compound  space group  method  remark  cell volume per atom [Å3/atom]  expt.
MgBr2  P-3m1, #164  B3LYP  it relaxed far from the starting structure  47  -
B2 TmCd  -  BLYP  -  26  volume 24.21 Å³/atom (diffraction)
calcite-type FeBO3  R-3c  LAK  -  9  volume 8.95 Å³/atom (diffraction)
LaPdBi  F-43m  BEEF-vdW  -  29  -
PtPb  P63/mmc, #194  DFT-LDA  -  21  volume 21.49 Å³/atom (diffraction)
Ti2AlN MAX phase  -  r2SCAN+rVV10  -  13  -
chalcopyrite CuGaTe2  -  BEEF-vdW  -  29  -
tetragonal CsPb2Br5  I4/mcm, #140  vdW-DF3-opt2  -  33  -
α-TeO2  P41212  GGA-PBEsol  -  15  volume 14.66 Å³/atom (diffraction)
Zn2GeO4  R-3  rev-vdW-DF2  -  14  volume 13.41 Å³/atom (diffraction)
CsCdAuS2  Cmme, #67  GGA-PBE  -  30  volume 27.93 Å³/atom (diffraction)
K2SiO3  P21/c  BEEF-vdW  -  18  volume 16.80 Å³/atom (diffraction)